Calculations on monoclinic Al5Co2MnPtIr (Pm, no. 6) with DFT (PBEsol) yield a volume of 12.4 Å^3/atom. With MACE-MPA-0 (machine-learned potential), we obtain for monoclinic Cd5HgS3Se3 (Cm, no. 8) a volume of 28.4 Å^3/atom. With DFT (PBEsol), we obtain for tetragonal ordered Ta0.5Nb0.5Co3 (P4/mmm, no. 123) (uniaxially strained by +3% along [001]) a volume of 11.7 Å^3/atom. With DFT (PBEsol), we obtain for monoclinic AlGa2N3 (Cc, no. 9) a volume of 11.1 Å^3/atom. As measured, BAs (F-43m) has a volume of 13.63 Å³/atom (diffraction). Calculations on BAs (P63/mmc) with rev-vdW-DF2 yield a volume of 18.2 Å^3/atom. With DFT-LDA, we obtain for ScHfCu2 (P4/mmm) a volume of 15.7 Å^3/atom. With DFT (PBE), we obtain for orthorhombic CdMgSSe (Pmm2, no. 25) a volume of 26.3 Å^3/atom. Calculations on In2CoF4 (I4/mmm) with r2SCAN meta-GGA yield a volume of 16.5 Å^3/atom. Calculations on hexagonal Co5Pd3 (P-6m2, no. 187) (uniaxially strained by -0.5% along [0001]) with MEAM (force field) yield a volume of 12.6 Å^3/atom. With PET-OMAD-S (machine-learned potential), we obtain for trigonal ordered Cd0.5Zn0.5O (P3m1, no. 156) (-1.2% biaxial strain parallel to (0001)) a volume of 13.7 Å^3/atom. With DFT (PBEsol), we obtain for spinel CoNi2S4 (Fd-3m) (-2.4% biaxial strain in the (001) plane) a volume of 13.7 Å^3/atom. Calculations on cubic EuSmB12 (Fm-3m, no. 225) with PBE+U yield a volume of 10.2 Å^3/atom.